First-principles data

1. A15 AlMo3, +1.5% (111) biaxial strain: EAM (force field) strain energy 7.697 meV per atom, average in-plane stress (tensile positive) 4.983 GPa
2. 2H-WS2 [P63/mmc]: rVV10 volume per atom 18.6 Å³ per atom; vs experimental value: volume = 17.68 Å³/atom (diffraction)